Calculations on CuFeGaO4 (Imma, #74) with r2SCAN+U yield a free path beyond which half of the heat is carried at 300 K by the Boltzmann equation in r2SCAN+U of 39.2 nm and a share of the heat-carrying phonons' scattering that is by four-phonon collisions at 300 K by the Boltzmann equation in r2SCAN+U of 4.4 %.

With DFT (r2SCAN), we obtain for Hf2Nb2C3 (C2/m, #12) a phonon-limited resistivity at 300 K along the best direction of 14.61 μΩ cm.

With AMSET without the carriers' screening of phonons (r2SCAN's bands fitted to HSE06's, with spin-orbit coupling), we obtain for In3AlP4 (I-42m, #121) (temperature: 900, bands: hse06, carriers: electrons, doping: 19) a share of polar phonons in the pure crystal's scattering of electrons at 900 K of 94 %, a rate at which polar phonons scatter electrons in the pure crystal at 900 K of 48.1 per ps, a conductivity with 10¹⁹ electrons per cm³ at 900 K by AMSET of 214 S/cm and a Seebeck coefficient with 10¹⁹ electrons per cm³ at 900 K by AMSET of -215 μV/K.

Calculations on Mg4Te3Se (P-4m2) (gap: G0W0, wavelength: 589, thickness: 10000) with G0W0@r2SCAN yield a theoretical band gap by G0W0 to which the spectrum is moved of 3.93 eV.

Calculations on the Laves phase KBi2(110) surface with r2SCAN+rVV10 yield a work function of 3.41 eV.

Calculations on Mg3Pd4Bi (R-3m, #166) with r2SCAN+rVV10 yield a volume of 16.8 Å³ per atom.

Calculations on stannite CuZn2GaS4 with an optimally tuned hybrid (PBE-based, with a spin-orbit correction) yield a theoretical excess of the least direct gap over the band gap, by the optimally tuned hybrid of 0.00 eV.

Calculations on Ba6Pd2Ag (P-31m) with DFT (PBEsol) yield a logarithmic mean energy of the phonons that couple of 5.8 meV and a product of λ and the phonons' mean square energy of 10 meV².

Calculations on CaAu8Bi3 (R3m) with r2SCAN+rVV10 yield a volume of 21.1 Å³ per atom.

With DFT (r2SCAN), we obtain for the Li2Ca2Ta3O10(001) surface (I4/mmm, #139) a surface energy of 0.90 J/m².

Calculations on CaGe4O9 (C2) with hybrid DFT (HSE06) yield a magnetic moment of 0.00 μB per atom.

With r2SCAN+rVV10, we obtain for ZnInGaO4 (R3m, #160) a formation energy of -1.93 eV per atom.

Calculations on the Ir2ZrSi(110) surface (Pnma, #62) with DFT (r2SCAN) yield a work function of 4.64 eV.

Calculations on BeVS3 (Cmc21, #36) with DFT (r2SCAN) yield a density of 2.23 g/cm³, an energy above competing phases of 331 meV/atom and a cohesive energy of 4.25 eV/atom.

Calculations on Cs2AgCd (R3m, #160) with DFT (r2SCAN) yield a density of 3.62 g/cm³, an energy above competing phases of 27 meV/atom, a cohesive energy of 1.34 eV/atom and a states at Fermi level of 0.69 per eV per atom.

With hybrid DFT (HSE06), we obtain for PON (I212121) a strongest infrared line in HSE06 of 1280 cm⁻¹, a strength of the strongest infrared line in HSE06 of 1316 km/mol per formula unit, a strength per volume of all the infrared lines in HSE06 of 107.46 km/mol per Å³, a share of the strongest infrared line in the strength of all, in HSE06 of 32 % and a highest vibration at Γ, without the longitudinal shift, in HSE06 of 1315 cm⁻¹.

Calculations on RbZn4P3 (P4/mmm, #123) with hybrid DFT (HSE06) yield a theoretical least direct gap of 0.99 eV.

Calculations on NaTaN2 (R-3m) with hybrid DFT (HSE06) yield a theoretical band gap of 2.25 eV.

Calculations on Cu2MgSiTeS3 (Cm, #8) with DFT (r2SCAN) yield a shear modulus of 29 GPa and a Young's modulus of 76 GPa.

With r2SCAN+U, we obtain for BiCo2BP2O10 (P21/m, #11) a free path beyond which half of the heat is carried at 300 K by the Boltzmann equation in r2SCAN+U of 39.1 nm and a share of the heat-carrying phonons' scattering that is by four-phonon collisions at 300 K by the Boltzmann equation in r2SCAN+U of 6.1 %.

Calculations on AgBiOSe (P4/nmm) with DFT (r2SCAN) yield a bulk modulus of 81 GPa.

With r2SCAN+rVV10, we obtain for LiBi3S5 (C2/m) a volume of 23.9 Å³ per atom.

Calculations on Ta2O5 (Pmmn, #59) with hybrid DFT (HSE06) yield a volume of 13.8 Å³ per atom. Experimentally, Ta2O5 (Pmmm) has a volume of 12.73 Å³/atom (diffraction).

Calculations on MgGaAlSe4 (I-4, #82) with r2SCAN+rVV10 yield a volume of 25.1 Å³ per atom.

With hybrid DFT (HSE06), we obtain for MgCd7O8 (Fm-3m) a magnetic moment of 0.00 μB per atom.

Calculations on the (10-17) surface of Tb2PtAl6Si4 (R-3m) with DFT (r2SCAN) yield a surface energy of 0.98 J/m².

With DFT (r2SCAN), we obtain for L11 PdAg (R-3m, #166) a density of 11.14 g/cm³, an energy above competing phases of -10 meV/atom, a cohesive energy of 3.55 eV/atom and a states at Fermi level of 0.48 per eV per atom.

Calculations on Na2Mo2O7 (Cmce, #64) with DFT (r2SCAN) yield a free path beyond which half of the heat is carried at 300 K by the Boltzmann equation in r2SCAN of 8.0 nm and a share of the heat-carrying phonons' scattering that is by four-phonon collisions at 300 K by the Boltzmann equation in r2SCAN of 14.1 %.

With DFT (r2SCAN), we obtain for Y2ZrO5 (C2/c) a volume of 13.7 Å³ per atom.

With DFT (r2SCAN), we obtain for Li3Ba2NbN4 (C2/c, #15) a volume of 15.4 Å³ per atom.

With r2SCAN+rVV10, we obtain for Cs2Ag2TiS4 (P42/mcm, #132) a volume of 27.2 Å³ per atom. In experiments on it, the volume is 27.35 Å³/atom (153 K, diffraction).

Calculations on PtSbTe (P213) with DFT (PBEsol) yield a shear modulus of 44 GPa and a Young's modulus of 116 GPa.